First-principles data

Q: What does PBEsol give for ScMoGa2 [Pmm2]?
A: The volume is 16.7 Å³/atom.

Q: What does MACE-MPA-0 (machine-learned potential) give for GaAl2N3 [Cm] (-1% biaxial strain in the (001) plane)?
A: The volume is 10.9 Å³/atom.

Task: estimate the GFN1-xTB (tight binding) result for Ga4N3As [P3m1].
Answer: volume 15.7 Å³/atom

Q: What does PBEsol give for Rb2VPAs [Immm] (3 GPa)?
A: The volume is 24.9 Å³/atom.

Q: What does PET-OMAD-S (machine-learned potential) give for MgHgTe10 [C2/m] (2 GPa)?
A: The volume is 29.2 Å³/atom.

Task: estimate the PBE result for Cu2InGaSe4 [I-4] (ε_biax = +1.5% in the (001) plane).
Answer: volume 24.4 Å³/atom

Task: estimate the PBE+D3 result for Ag6AsPO8 [P23] (8 GPa).
Answer: volume 13.2 Å³/atom

Q: What does PBE give for Mn2AuZn [P4/mmm]?
A: The volume is 15.2 Å³/atom.

Q: What does PBEsol give for wurtzite GaAs [P63mc] (+1% biaxial strain in the (10-10) plane)?
A: The volume is 23.0 Å³/atom.
Measurements on unstrained GaAs (F-43m) find a volume of 22.59 Å³/atom (diffraction).

Q: What does CHGNet 0.3.0 (machine-learned potential) give for HfZrPdPtSi2 [Pmc21]?
A: The volume is 16.5 Å³/atom.

Q: What does PBEsol give for paratellurite (tellurium dioxide) (-2.4% [110] uniaxial strain)?
A: The volume is 14.1 Å³/atom.
As measured, unstrained TeO2 (P41212) has a volume of 14.70 Å³/atom (diffraction).

Q: What does PBE give for Cs3Cl2Br [Immm] (-1.2% [100] uniaxial strain)?
A: The volume is 46.0 Å³/atom.

Task: estimate the LDA result for TiSn2S2Se4 [P3m1] (-2% [11-20] uniaxial strain).
Answer: volume 22.0 Å³/atom

Q: What does PET-OMAD-S+D3(BJ) (machine-learned potential) give for Sr2MgWO6 [Fm-3m] (at 2 GPa)?
A: The volume is 11.9 Å³/atom.

Q: What does PBE give for MgZnO2 [P4/mmm] (ε_biax = +3% in the (001) plane)?
A: The volume is 10.3 Å³/atom.

Q: What does PBE give for Na4LiF5 [I4/mmm] (ε_biax = +1% in the (001) plane)?
A: The volume is 12.4 Å³/atom.

Task: estimate the PBEsol result for Mg6S2SeTe3 [Cm].
Answer: volume 28.6 Å³/atom

Q: What does PBE give for Dy6MnSi2S14 [P3]?
A: The volume is 20.8 Å³/atom.

Task: estimate the EAM (force field) result for Fe2PtNi [Cmmm] (ε_biax = -1% in the (010) plane).
Answer: volume 11.7 Å³/atom

Task: estimate the GFN1-xTB (tight binding) result for wurtzite indium phosphide.
Answer: volume 26.7 Å³/atom
As measured, InP (F-43m) has a volume of 25.03 Å³/atom (diffraction).

Task: estimate the SevenNet-0 (machine-learned potential) result for VTaGe4 [Pmc2_1] (+1% [001] uniaxial strain).
Answer: volume 16.3 Å³/atom

Q: What does MACE-MPA-0 (machine-learned potential) give for GaAlO3 [R3c] (ε_biax = -0.8% in the (0001) plane)?
A: The volume is 9.2 Å³/atom.

Task: estimate the PET-OMAD-S (machine-learned potential) result for Hf5Zr2N7 [C2/m] (3 GPa).
Answer: volume 11.4 Å³/atom

Task: estimate the r2SCAN result for FeSi (iron monosilicide) [P6/mmm] (remark: doubtful).
Answer: volume 12.9 Å³/atom